tetragonal InTb4Se3 in I4/mmm, tetragonal by r2SCAN+rVV10 -> Wulff shape elongation 1.06, flatness of the equilibrium crystal habit 1, weighted surface energy of the Wulff shape 0.84 J m⁻², energy of formation of a 5 nm nanocrystal -1.537 eV atom⁻¹, sphericity (Wulff construction) 0.82, A({001})/A_total from the Wulff construction 28.7 %
I-MoCu2S4 in I-42m, tetragonal by r2SCAN+rVV10 -> atomic volume 20.8 Å3/atom
rhombohedral FeCuO3 in R-3, rhombohedral by r2SCAN+U -> atomic volume 9.8 Å3/atom
chalcopyrite CuBS2 by QSGW -> QSGW direct band gap 3.14 eV [measured: band gap = 3.61 eV (powder, UV-Vis diffuse reflectance)]
Sc2Ta3Ge4 in Pnma, (121) surface by r2SCAN meta-GGA -> surface energy σ 1.88 J m⁻²
rhombohedral Al9Ni3Er in R32, rhombohedral by r2SCAN meta-GGA -> spin polarization P of the electric current (P < 0 for minority spin) 0.00 %, smallest unscreened plasma frequency for any polarisation direction 3.07 eV, largest plasma energy ħω_p along any direction 3.48 eV, ρλ product 29.2 10⁻¹⁶ Ω m², resistivity–mean free path product along the most favorable axis 27.3 10⁻¹⁶ Ω m², resistivity–mean free path product along the least favorable axis 34.3 10⁻¹⁶ Ω m²
PtAl5 in I4/mcm by r2SCAN meta-GGA -> formation enthalpy -0.45 eV atom⁻¹
tetragonal AlIn2Sb3 in I-4m2, tetragonal by HSE06 hybrid DFT -> computed E_gap 0.85 eV
MgMnTe2 in R3m by r2SCAN+rVV10 -> atomic volume 32.2 Å3/atom
orthorhombic NiCoMg in Amm2, orthorhombic by r2SCAN, with faces that a learned potential relaxed and DFT didn't -> E_form of a 5 nm particle from MLFF-relaxed slabs not re-relaxed in DFT 0.115 eV atom⁻¹
orthorhombic GaCo3Tc2 in Cmmm, orthorhombic by r2SCAN meta-GGA -> magnetization M 1.23 Bohr magnetons per atom
orthorhombic Sn2MgO3 in Pnma, orthorhombic by the study of doping limits (r2SCAN, against HSE06's band edges) -> EC − EF at the n-type doping limit 0.42 eV, p-type pinning level E_pin − E_VBM -0.11 eV
orthorhombic ZnBa2Sb2 in Ibam, orthorhombic by r2SCAN+rVV10 -> compression modulus 37 GPa
(111) cubic Rh3Hf surface in Pm-3m, cubic by r2SCAN meta-GGA -> work function 4.53 eV
(100) rock-salt ZrS surface by r2SCAN meta-GGA -> surface energy σ 0.23 J m⁻²
orthorhombic AlSr3Sb3 in Cmce, orthorhombic by r2SCAN+rVV10 -> formation enthalpy -1.08 eV atom⁻¹
cubic Pd2La2O7 in Fd-3m, cubic by r2SCAN+rVV10 -> atomic volume 13.1 Å3/atom
monoclinic V3AlO9 in C2/c, monoclinic by HSE06 hybrid DFT -> computed lowest direct bandgap 3.89 eV
(001) orthorhombic Al2Ca2BaSi2 surface in Immm, orthorhombic by r2SCAN meta-GGA -> surface energy σ 0.60 J m⁻²
tetragonal Zn2CdMg2S5 in I-4m2, tetragonal by HSE06 hybrid DFT -> computed lowest direct bandgap 3.43 eV, computed band gap including spin-orbit coupling 3.41 eV
Bi2Ti2O7 in Fd-3m by r2SCAN meta-GGA -> formation enthalpy -2.38 eV atom⁻¹
(10-2) monoclinic CuRb3O2 surface in P21/c, monoclinic by HSE06, as a correction to r2SCAN -> HSE06 electron affinity -0.82 eV, HSE06 E_vac − E_VBM at the most stable surface 2.24 eV
trigonal Ge3N4 in P31c, trigonal, C substituting for N (CN) by r2SCAN, against HSE06's band edges -> donor energy level below the bottom of the conduction band 2.19 eV, deepest defect transition level, from the nearer of the VBM and CBM 1.61 eV, acceptor level position above Ev 2.27 eV, classical carrier capture barrier ΔEb 0.84 eV, E_peak of the acceptor emission 1.55 eV
(011) triclinic Pt13B2 surface in P-1, triclinic by r2SCAN meta-GGA -> surface energy σ 2.00 J m⁻²